Calculated properties

formula, space group, system, theory, remark, result, lab value
AlIn2Cu3O6, C2/m, "(100)-oriented surface, 14.1 Å slab", DFT (PBEsol), -, EA 5.55 eV, -
periclase (magnesium oxide), -, "(110)-oriented surface, 9.0 Å slab", HSEsol, -, theoretical smallest direct gap 3.435 eV, "bulk MgO (rock salt, Fm-3m): band gap = 7.7 eV"
CdI2-type palladium ditelluride, -, "(10-10)-oriented surface, 14.0 Å slab", DFT (PBEsol), -, electron work function 4.81 eV, -
3R-tantalum disulfide, -, "2D slab, thickness 1 layer", PBE+D3(BJ), -, electron work function 5.91 eV, TaS2 (P63/mmc): work function = 5.6 eV
BN, Fmm2, "neutral H interstitial, 24-atom cell, N-rich", rev-vdW-DF2, -, energy of formation 3.15 eV, -
beta-Ga2O3, C2/m, -, r2SCAN meta-GGA, -, theoretical smallest direct gap 2.654 eV, "smallest direct gap = 4.9 eV (β, ARPES)"
CSi3, R3m, -, PET-MAD-S 1.6 (machine-learned potential), -, E_f 0.27 eV atom⁻¹, -
pyrite-type copper disulfide, -, "(001)-oriented surface, 5.7 Å slab", DFT (PBE), doubtful: it includes the strain energy of another functional's geometry, surface energy γ 0.11 J/m², -